Computed values

Compound	Symmetry	Case	observed	Method	Remark	Result
monoclinic ordered Ca₀.₅Sr₀.₅F	No. 12	-	-	HSE06	-	DOS within ~0.4 eV of EF 0.359 states/eV per atom
rhombohedral ZnCd₅O₆	No. 155	-	-	OFR2	-	DOS within ~0.4 eV of EF 0.219 states/eV per atom
tetragonal TiTaNbC₃	No. 99	in the unit cell of VTaNbC₃	-	PBEsol	-	DOS within ~0.4 eV of EF 0.302 states/eV per atom
triclinic TaNbW₂Mo₈	No. 2	+1.2% biaxial strain parallel to (100)	-	HSE06	-	DOS within ~0.4 eV of EF 0.383 states/eV per atom; average in-plane normal stress (+ tensile, − compressive) 5.246 GPa
A15 Nb₃Ir	-	-	-	OFR2	-	DOS within ~0.4 eV of EF 0.748 states/eV per atom
orthorhombic AuF₂	No. 64	-	-	r2SCAN+rVV10	-	DOS within ~0.4 eV of EF 0.392 states/eV per atom
cubic Co₄HfV₃	No. 229	-	-	PBEsol+SOC	-	DOS within ~0.4 eV of EF 1.176 states/eV per atom; maximum atom-resolved spin moment 1.083 Bohr magnetons; largest magnitude of the atomic orbital moment μL 0.046 Bohr magnetons
monoclinic TaNbW₈Mo₂	No. 8	-	-	vdW-DF3-opt2	-	DOS within ~0.4 eV of EF 0.454 states/eV per atom
hexagonal VSi₂	-	-	-	HSE06	-	DOS within ~0.4 eV of EF 0.324 states/eV per atom; maximum zone-centre vibrational frequency of the computational cell 449.1 cm⁻¹
monoclinic Co₄Ni₂Pt₃	No. 12	-	-	SOGGA11	-	DOS within ~0.4 eV of EF 1.217 states/eV per atom; spin polarisation of the electronic states near the Fermi level -62.72 %; maximum atom-resolved spin moment 1.840 Bohr magnetons; mixing energy relative to Ni₂Pt and Co₂Pt in the P-3m1 structure -4.538 meV per atom
tetragonal HfTa₃Ga₄Sb₄	No. 107	-	-	r2SCAN	-	DOS within ~0.4 eV of EF 0.485 states/eV per atom
cubic GaP₂	No. 205	in the unit cell of SiP₂	-	HSE06	doubtful	DOS within ~0.4 eV of EF 0.333 states/eV per atom
NbPd2	Fmmm	-	-	r2SCAN	-	DOS within ~0.4 eV of EF 0.606 states/eV per atom
orthorhombic Ir₂CdAl	No. 65	-	-	WC	-	DOS within ~0.4 eV of EF 0.471 states/eV per atom
orthorhombic Sc₄Zn₃CdSn₄	No. 44	-	-	N12	-	DOS within ~0.4 eV of EF 0.445 states/eV per atom
SrCaN2H	P-1	-	-	HSE06	-	DOS within ~0.4 eV of EF 0.181 states/eV per atom; mixing energy relative to Sr₂N₂H and Ca₂N₂H in the C2/c structure 9.184 meV per atom
tetragonal ordered Hf₀.₇₅Zr₀.₂₅H₂	No. 139	-	-	PBEsol	-	DOS within ~0.4 eV of EF 0.193 states/eV per atom; maximum zone-centre vibrational frequency of the computational cell 1379 cm⁻¹; mixing energy relative to ZrH₂ and HfH₂ in the I4/mmm structure -1.457 meV per atom
hexagonal MnB₂	No. 194	in the unit cell of WB₂	unstrained MnB2 (P6/mmm): ordered moment 2.6 μB (for Mn, 77 K)	LDA	-	DOS within ~0.4 eV of EF 0.672 states/eV per atom; spin polarisation of the electronic states near the Fermi level 34.43 %; maximum atom-resolved spin moment 1.867 Bohr magnetons
orthorhombic Mg₂CdIr₉	No. 44	-	-	HSE06	-	DOS within ~0.4 eV of EF 0.397 states/eV per atom; mixing energy relative to MgIr₃ and CdIr₃ in the Imm2 structure -6.737 meV per atom
cubic In₃PtSn₈	No. 221	-	-	r2SCAN	doubtful	DOS within ~0.4 eV of EF 0.367 states/eV per atom
4Hb-TaS2	P63/mmc	-0.75% biaxial strain in the (11-20) plane	-	rVV10	-	DOS within ~0.4 eV of EF 0.543 states/eV per atom; total energy per atom referenced to zero strain 0.841 meV per atom; average in-plane normal stress (+ tensile, − compressive) -0.920 GPa
cubic MnGa₄	No. 229	4 GPa	MnGa4 (Im-3m): ordered moment 0.8 μB (for Mn, at 1.5 K, by neutron powder diffraction, on a polycrystal)	rSCAN	-	DOS within ~0.4 eV of EF 0.242 states/eV per atom; maximum atom-resolved spin moment 1.691 Bohr magnetons
orthorhombic RuPt	No. 51	-	-	r2SCAN	-	DOS within ~0.4 eV of EF 1.448 states/eV per atom; maximum zone-centre vibrational frequency of the computational cell 208.3 cm⁻¹
B2 CoAl	Pm-3m	-	-	LDA (VWN)	-	DOS within ~0.4 eV of EF 0.508 states/eV per atom
tetragonal NiAuIn₄	No. 123	-	-	PBEsol	doubtful	DOS within ~0.4 eV of EF 0.404 states/eV per atom
tetragonal YAg₄Zn₂	No. 139	-	-	r2SCAN+rVV10	-	DOS within ~0.4 eV of EF 0.411 states/eV per atom
delta-NbN	-	-	-	TM	-	DOS within ~0.4 eV of EF 0.452 states/eV per atom
CoIr2	P-3m1	-	-	PBEsol	-	DOS within ~0.4 eV of EF 1.145 states/eV per atom; spin polarisation of the electronic states near the Fermi level -13.18 %; maximum zone-centre vibrational frequency of the computational cell 278.5 cm⁻¹; maximum atom-resolved spin moment 1.468 Bohr magnetons
monoclinic MgPd₂Ag	No. 12	-	-	SG4	-	DOS within ~0.4 eV of EF 0.368 states/eV per atom
monoclinic CoPtCu₂	No. 12	-	-	r2SCAN+rVV10	-	DOS within ~0.4 eV of EF 0.490 states/eV per atom; spin polarisation of the electronic states near the Fermi level -37.08 %; maximum atom-resolved spin moment 2.033 Bohr magnetons
MgY2ScN	P4/mmm	-	-	optB86b-vdW	-	DOS within ~0.4 eV of EF 0.727 states/eV per atom
triclinic PdPt₇In₄	No. 2	-	-	r2SCAN	-	DOS within ~0.4 eV of EF 0.348 states/eV per atom; maximum zone-centre vibrational frequency of the computational cell 186.4 cm⁻¹; mixing energy relative to Pd₂In and Pt₂In in the C2/m structure -11.65 meV per atom